DFT results

SevenNet-l3i5 (machine-learned potential) run on tetragonal IrPtAg2Al4 (P4mm, #99) finished: lowest optical phonon at the zone centre (negative if imaginary) = 22.76 cm⁻¹
r²SCAN+D3(BJ) run on hexagonal SnTe2 (P6_3mc, #186), uniaxially strained by -3% along [0001] finished: mean transverse strain = 0.714 %
HSE06 hybrid DFT run on tetragonal KNaCdSnS4 (I-4, #82), shear strain of +2.25% between the [100] and [001] directions finished: electron effective mass = 0.30 m_e
PET-OMat-S (machine-learned potential) run on Au2In2S3Te (C2) finished: formation energy = -0.31 eV/atom
DFT (PBEsol) run on rhombohedral SbGaCl6 (R-3, #148) finished: formation energy = -0.96 eV/atom
PBEsol+DMFT run on tetragonal CrNi5P (P4/mmm, #123) finished: theoretical band gap = 0.00 eV
r²SCAN+rVV10 run on triclinic Pt2S2SeTe (P1, #1), ordered P1 structure with 58% unlike-atom pairs finished: density of states within about 0.4 eV of the Fermi level = 0.226 states/eV per atom
r2SCAN meta-GGA run on rhombohedral ScBiS3 (R3c, #161), +1% (0001) biaxial strain (remark: doubtful) finished: electron effective mass = 0.82 m_e
PET-OMat-S (machine-learned potential) run on tetragonal Rb2SnH5F (I4mm, #107), uniaxially strained by +0.75% along [100] finished: volume = 18.6 Å³/atom
HSE06 hybrid DFT run on orthorhombic Cu2InSn (Pmc2_1, #26) finished: theoretical band gap = 0.00 eV
AM05 run on hexagonal LaCuSe2 (P6_3/mmc, #194) finished: volume = 32.9 Å³/atom [measured: LaCuSe2 (P21/c): volume 23.06 Å³/atom (diffraction)]
HSE06 hybrid DFT run on ScKS2O8 (C2/m) finished: theoretical band gap = 6.43 eV